| Crystal | Symmetry | Case | lab value | Method | Remark | Result |
|---|---|---|---|---|---|---|
| ordered CdS$_{0.5}$Te$_{0.5}$ | R3m | - | - | GGA-PBE | - | D$_{calc}$ 5.157 g/cm3; average nearest-neighbor distance ⟨d$_{NN}$⟩ 2.645 Å; lattice parameter a 4.434 Å; c-axis lattice parameter 21.82 Å; mean distance between the cadmium site and the 4 closest atoms 2.725 Å |
| ordered Sn$_{0.25}$Si$_{0.25}$Ge$_{0.5}$ | Pmm2 | biaxially strained by -3% in the (010) plane | - | PET-OMAD-S (machine-learned potential) | - | volume per atom 23.9 A^3/atom |
| HfSiC$_{2}$ | P6$_{3}$mc | biaxially strained by +0.8% in the (0001) plane | - | SevenNet-0 (machine-learned potential) | - | volume per atom 12.9 A^3/atom |
| ordered Sn$_{0.5}$Si$_{0.5}$O$_{2}$ | P2 | biaxially strained by +1.6% in the (100) plane | - | HSE | - | theoretical E$_{g}$ (direct) 3.993 eV |
| TaTi$_{2}$NiSi$_{4}$ | Pm | - | - | GGA-PBE | - | D$_{calc}$ 6.453 g/cm3; average nearest-neighbor distance ⟨d$_{NN}$⟩ 2.416 Å; lattice parameter a 4.948 Å; b-axis length 3.738 Å; c-axis lattice parameter 6.319 Å; conventional unit cell angle β 99.69 degrees |
| Cu | - | - | volume 11.60 Å³/atom (diffraction) | r²SCAN | - | volume per atom 11.6 A^3/atom |
| K$_{2}$AuAs | Cmcm | biaxially strained by -1% in the (001) plane | - | GLLB-SC | - | theoretical band gap E$_{g}$ 2.32 eV |
| ordered ZnTe$_{0.25}$Se$_{0.75}$ | P$\bar{4}$3m | - | - | GGA-PBEsol | - | hole effective mass (harmonic mean over directions) 0.196 m_e; G$_{Hill}$ 27.52 GPa; isotropic Young's modulus in the Voigt–Reuss–Hill (VRH) scheme 71.75 GPa; elastic tensor component C$_{11}$ 84.23 GPa; elastic tensor component C$_{12}$ 49.22 GPa |
| FeS | - | sheet, -1.5% uniaxial strain in its plane, at right angles to a shortest lattice vector | - | r²SCAN | - | vacuum work function 4.89 eV |
| BaCaZr$_{2}$O$_{6}$ | P4/mmm | - | - | GGA-PBE | doubtful | hole effective mass (harmonic mean over directions) 1.310 m_e |
| anatase TiO$_{2}$ | - | uniaxial ε_[001] = +2%, ε$_{⊥}$ = 0 | - | GFN1-xTB (tight binding) | - | E(ε) − E(0) 1.506 meV/atom; uniaxial stress (tension positive) 2.351 GPa |
| LiAgCl$_{2}$ | R$\bar{3}$m | - | - | r2SCAN+rVV10 | - | hole effective mass (harmonic mean over directions) 1.028 m_e |
| 4H-ZnS | - | relaxed from P63mc polymorph 1 | ZnS (phase not stated): formation enthalpy -205.6 kJ/mol, or -1.065 eV/atom (298 K) | DFT-LDA | - | ΔH$_{f}$ -0.87 eV per atom |
| Zr$_{3}$Sn | Fm$\bar{3}$m | [111] axis strained uniaxially by +3% | unstrained Zr3Sn (Pm-3n): volume 22.31 Å³/atom (diffraction) | GGA-PBEsol | - | volume per atom 21.6 A^3/atom |
| NbAl$_{5}$ | P6$_{3}$22 | - | - | GGA-PBE | - | volume per atom 16.4 A^3/atom |
| LuInTa$_{2}$O$_{8}$ | P2 | biaxially strained by +1.5% in the (001) plane | - | r²SCAN | - | maximum first-shell bond length around oxygen 2.176 Å; strain along the (001) plane normal -1.264 % |